PBE+U+D3(BJ) run on Cu2InScO4 (space group P-3m1) finished: softest optical mode frequency at q = 0 (negative if unstable) = 35.14 cm⁻¹
WC run on zirconium pentatelluride (ZrTe5), 2D slab, +2.4% biaxial strain in its plane (remark: doubtful) finished: electron work function = 4.6 eV
PBEsol run on Pb3Zr2SnO9 (space group Cm, #8) (remark: doubtful) finished: hole conductivity effective mass (directional harmonic mean) = 0.959 m0
PBEsol run on PbTi2SnS6 (space group P4/mmm, #123) (remark: doubtful) finished: density of states within about 0.2 eV of the Fermi energy = 0.276 states/eV per atom
LDA run on In3V3As8 (space group Pm, #6) finished: density of states within about 0.4 eV of the Fermi energy = 0.611 states/eV per atom, maximum spin magnetic moment on a single atom = 0.013 μ_B
PET-OMat-S (machine-learned potential) run on YNbFe4 (space group F-43m) finished: formation energy per atom = 0.0 eV/atom
CHGNet 0.3.0 (machine-learned potential) run on SnPbO3 (space group Amm2) finished: volume per atom = 14 Å^3/atom [expt.: SnPbO3 (Fd-3m): volume 15.39 Å³/atom (diffraction)]
PBEsol run on CdZnSnO4 (space group Imma, #74), +1.6% biaxial strain in the (010) plane finished: a = 6.270 Å, lattice parameter b = 6.336 Å, cell length c = 9.215 Å, mass density = 6.542 g/cm³, avg. NN distance rNN = 2.072 Å, shortest O nearest-neighbour distance = 1.980 Å
PBE run on Sn2CdIn (space group Fm-3m, #225) finished: formation energy per atom = 0.1 eV/atom
LDA run on ordered Si0.125Ge0.875 (space group P-43m, #215), +1.6% biaxial strain in the (111) plane finished: softest optical mode frequency at q = 0 (negative if unstable) = 80.41 cm⁻¹
PBEsol run on Fe6GaSn (space group P-6m2, #187), spins ferromagnetic finished: formation energy per atom = 0.0 eV/atom
r²SCAN run on Y2SiGeO7 (space group Cm, #8), -1% uniaxial strain along [010] finished: a = 6.958 Å, lattice parameter b = 8.979 Å, cell length c = 4.864 Å, mass density = 4.358 g/cm³, avg. NN distance rNN = 1.779 Å, shortest Y nearest-neighbour distance = 2.214 Å
PBE+D3(BJ) run on gamma-gallium monoselenide, +1.6% biaxial strain in the (0001) plane, other dimensions held finished: ΔE vs. the undeformed cell = 3.982 meV/atom, mean biaxial stress (tension positive) = 1.762 GPa
revTPSS run on AgCu5Al2 (space group R-3m) finished: calculated bandgap energy = 0.0 eV
PET-OMAD-S (machine-learned potential) run on ordered In0.5Ga0.25Al0.25N (space group P3m1, #156), P3m1 order with 20% unlike pairs finished: volume per atom = 13 Å^3/atom
PET-OMAD-S (machine-learned potential) run on orthorhombic tridymite (silicon(IV) oxide) (space group C222_1, #20), +1% biaxial strain in the (001) plane finished: volume per atom = 16 Å^3/atom [expt.: unstrained SiO2 (C2221): volume 15.08 Å³/atom (diffraction)]
PBEsol run on KLaRu2O6 (space group Amm2, #38) (remark: doubtful) finished: Hill shear modulus = 82.93 GPa, isotropic Young's modulus in the Voigt–Reuss–Hill (VRH) scheme = 214.0 GPa, polycrystalline Poisson's ratio ν (Hill average) = 0.290, polycrystalline P-wave velocity = 6.525 km/s, isotropic aggregate VS = 3.548 km/s, θD from elastic constants = 514.7 K
r2SCAN+D4 run on GaS, sheet finished: ionization potential (IP) = 6.4 eV
PBE run on Ta6AlSi (space group Pm-3, #200) finished: density of states within about 0.2 eV of the Fermi energy = 1.271 states/eV per atom
PBE run on beta-trigermanium tetranitride (space group P6_3/m, #176), +1% biaxial strain in the (0001) plane finished: mean biaxial stress (tension positive) = 3.824 GPa
PBEsol run on CsCuCl2 (space group Cmcm, #63) finished: volume per atom = 26 Å^3/atom
PBEsol run on L12 MnPt3 (space group Pm-3m), spins alternating (001) planes finished: volume per atom = 15 Å^3/atom [expt.: MnPt3 (Pm-3m): volume 14.80 Å³/atom (diffraction)]
rVV10 run on Mg2Bi2Te5 (space group P-3m1, #164) finished: volume per atom = 35 Å^3/atom
PBE0 run on Ba2ZrSnO6 (space group Fm-3m, #225) finished: calculated minimum direct energy gap = 6.222 eV [expt.: BaZr0.5Sn0.5O3 (alloy, Pm-3m): band gap 4.2 eV (UV-vis diffuse reflectance at room temperature)]